In2CdGeO6 in P-6m2, No. 187 was studied in MACE-MPA-0 (machine-learned potential) (remark: without LO-TO splitting), where its highest zone-center phonon frequency equals 724 cm⁻¹.
Within PET-OMat-S (machine-learned potential), InCo2Sb in P21, No. 4 (remark: without LO-TO splitting) is found to have a highest zone-center phonon frequency of 235 cm⁻¹.
Within PET-OMAD-S (machine-learned potential), MoWN2 in Pmm2, No. 25 (ε_biax = +3% in the (001) plane) (remark: without LO-TO splitting) is found to have a highest zone-center phonon frequency of 548 cm⁻¹.
TaCr in Cmmm, No. 65 was studied in MACE-MPA-0 (machine-learned potential) (remark: without LO-TO splitting), where its highest zone-center phonon frequency equals 221 cm⁻¹.
Within SevenNet-l3i5 (machine-learned potential), Ga2CdSiO6 in P-6m2, No. 187 (remark: without LO-TO splitting) is found to have a highest zone-center phonon frequency of 966 cm⁻¹.
PrNa2Te2F in Cmmm, No. 65 was studied in SevenNet-0 (machine-learned potential) (remark: without LO-TO splitting), where its highest zone-center phonon frequency equals 165 cm⁻¹.
Within PBEsol, rock-salt cesium iodide ((001) biaxial strain, ε_∥ = +3%, ε_⊥ = 0) (remark: without LO-TO splitting) is found to have a highest zone-center phonon frequency of 64 cm⁻¹. In experiments on unstrained CsI (Pm-3m), the highest zone-centre phonon is 63.7 cm⁻¹ (give or take 1.7).
Within rev-vdW-DF2, Pb2CdTe3 in C2, No. 5 (remark: without LO-TO splitting) is found to have a highest zone-center phonon frequency of 135 cm⁻¹.